Calculated properties

Li₂GeWO₆ (P312, #149)
functional: r²SCAN
magnetization M: 0.00 Bohr magnetons per atom

zircon-type hafnium silicate
functional: HSE06
calculated VBM–CBM gap: 7.24 eV
expt.: HfSiO4 (amorphous): band gap 6.0 eV

double perovskite MoMgBa₂O₆, temperature: 300
functional: Boltzmann equation in r²SCAN+U
isotropically averaged lattice contribution to the thermal conductivity at 300 K (DFT+U, r2SCAN functional): 7.10 W/m-K
lattice thermal conductivity along the least conductive direction at 300 K (BTE, r2SCAN+U): 7.10 W/m-K
r2SCAN+U Boltzmann-transport phonon thermal conductivity anisotropy factor (highest/lowest direction) at T = 300 K: 1.00
mean fractional phonon linewidth ⟨Γ/ω⟩ at T = 300 K from r²SCAN+U: 1.8 %
relative contribution of phonon coherences to the lattice thermal conductivity at 300 K (BTE, r2SCAN+U): 4 %

Zn₄Se₂I₃Br (Pmm2, #25)
functional: HSE06+D3
magnetization M: 0.00 Bohr magnetons per atom

RaLiF₃ (Pm-3m, #221)
functional: r²SCAN
bulk modulus: 76 GPa

CsSrF3 (Pm-3m)
functional: the Bethe-Salpeter equation (on r²SCAN's bands)
total oscillator strength per unit volume of the lowest-energy bright exciton: 10.66 per nm³
singlet–triplet energy gap ΔE_ST: 247.7 meV
polarization-maximized oscillator strength of the lowest bright excitonic transition: 10.7 per nm³
Bethe-Salpeter binding energy E_b of the first singlet exciton: 1.348 eV
energy of the first bright exciton relative to the lowest singlet exciton: 0.000 meV

RbCaH₃ (rubidium calcium hydride) (Pm-3m, #221)
functional: r²SCAN+rVV10
volume: 18.1 Å³ per atom
expt.: volume 18.80 Å³/atom (diffraction)

Nb₃B₄ (Immm, #71)
functional: r²SCAN
calculated VBM–CBM gap: 0.00 eV
expt.: band gap 0 eV (metallic, no gap)

SnAlBa (P-6m2, #187)
functional: r²SCAN
volume: 32.6 Å³ per atom

AlLiRb₂F₆ (Fm-3m, #225)
functional: r²SCAN
bulk modulus: 51 GPa
shear modulus G: 18 GPa
elastic modulus: 49 GPa

AgCaLi (Pnma, #62)
functional: r²SCAN
formation energy per atom: -0.22 eV atom⁻¹

Ti3Mo2Zn (P4/mmm)
functional: r²SCAN
magnetization M: 0.00 Bohr magnetons per atom

Al₂TlLiTe₄ (I422, #97)
functional: r²SCAN+rVV10
calculated VBM–CBM gap: 2.08 eV

AgCaO2 (Cmme)
functional: r²SCAN+rVV10
plasma energy (minimum over polarisation directions): 1.34 eV

CsWO₆I (Pna2₁, #33)
functional: r²SCAN
magnetization M: 0.00 Bohr magnetons per atom

SnSbTe₂ (R-3m, #166)
functional: r²SCAN
volume: 31.4 Å³ per atom

BeLiNaF₄ (R-3, #148)
functional: r²SCAN
ρ_calc: 2.35 g/cc
energy relative to competing phases: 25 meV atom⁻¹
cohesive energy (E_coh): 4.69 eV atom⁻¹

InTe (F-43m)
functional: r²SCAN+rVV10
photon-energy span of the optically clear window above the lowest-lying plasmon mode: 0.04 eV
width of the hyperbolic energy window: 0.00 eV
C* value in CIELAB colour space: 7
CIELAB lightness: 59
a*: -3
colour coordinate b*: -6

Sr(OH)₂·H₂O (Pmc2₁, #26)
functional: r²SCAN
magnetization M: 0.00 Bohr magnetons per atom

Zr₂HfCl₆ (Cm, #8)
functional: HSE06 with spin-orbit coupling
HSE06 direct–fundamental gap difference including SOC: 0.38 eV
spin–orbit lowering of the HSE06 gap E_g: 0.05 eV

PbHfO₃ (lead hafnate) (P4mm, #99)
functional: r²SCAN with spin-orbit coupling
r²SCAN band gap including spin–orbit coupling: 2.34 eV
expt.: PbHfO3 (perovskite, Pbam): band gap 3.4 eV (optical measurement)

Bi₂Au₃Rb₃ (R-3m, #166)
functional: r²SCAN
volume: 34.5 Å³ per atom

Zn₂LaP₂ (P-3m1, #164)
functional: r²SCAN
formation energy per atom: -0.85 eV atom⁻¹

Th₂NaSe₄S₂ (Immm, #71)
functional: r²SCAN+rVV10
formation energy per atom: -1.72 eV atom⁻¹

SrI2 (Pnma)
functional: r²SCAN+rVV10
static dielectric constant κ: 6.5

HfPbF₆ (Cmme, #67)
functional: HSE06
calculated E_g^dir: 6.63 eV

Sr(IO3)2·H2O (C2/c)
functional: r²SCAN
volume: 13.9 Å³ per atom
expt.: volume 13.86 Å³/atom (diffraction)

HgZr₃N (Pm-3m, #221)
functional: r²SCAN
ρ_calc: 9.00 g/cc
cohesive energy (E_coh): 5.41 eV atom⁻¹
DOS at E_F: 0.622 per eV per atom

Zr3C2 (Fddd)
functional: a learned potential, at 300 K with vibrations, on a structure that the potential relaxed and DFT didn't
V(300 K) from an ML potential including phonons: 15.50 Å³ per atom

CoMg₂BaH₈ (Pmmm, #47)
functional: r²SCAN
volume: 10.8 Å³ per atom

ZnSb₂ (Pna2₁, #33)
functional: r²SCAN+rVV10
volume: 30.6 Å³ per atom

LiCdSb (F-43m)
functional: HSE06
calculated E_g^dir: 0.61 eV
ρ_calc: 5.49 g/cc
energy relative to competing phases: 87 meV atom⁻¹